First-principles data

The (11-20) surface plane of RbTlSnF6 (rubidium thallium tin fluoride) in P3m1 (t_film = 6.2 Å) was studied in DFT-PBE, where its ionization potential equals 6.8 eV. Within DFT-PBE, wurtzite CdS(11-20) surface in P63mc (t_film = 4.2 Å) is found to have an ionization potential of 6.2 eV. Experiment gives CdS (P63mc) an ionisation energy of 7.26 eV (photoemission). Within rev-vdW-DF2, a freestanding sheet of gamma-GaSe (3 layers thick) (remark: doubtful) is found to have an ionization potential of 5.5 eV. As measured, GaSe (P-6m2) has an ionisation energy of 5.4 eV (ultraviolet photoemission in ultrahigh vacuum). Within HSE06@PBE, the (010) surface plane of InGa2N3 (indium gallium nitride) in Imm2 (t_film = 20.0 Å) is found to have an ionization potential of 6.6 eV. SnPbSSe(11-20) surface in R3m (t_film = 6.4 Å) was studied in HSE06@PBE, where its ionization potential equals 4.7 eV. corundum-type In2O3(0001) surface in R-3c (t_film = 7.4 Å) was studied in DFT-PBE, where its ionization potential equals 6.6 eV. Experimentally, In2O3 (Ia-3) has an ionisation energy of 8.15 eV. Within rev-vdW-DF2, a freestanding sheet of orthorhombic SnSe in Pnma (2 layers thick) is found to have an ionization potential of 4.5 eV. Measurements on SnSe (orthorhombic (GeS-type, Pnma)) find an ionisation energy of 4.92 eV ((100) face, XPS secondary cut-off). The (100) surface of In2GaP3 in Imm2 (4.0 Å film) was studied in DFT-PBEsol, where its ionization potential equals 5.4 eV.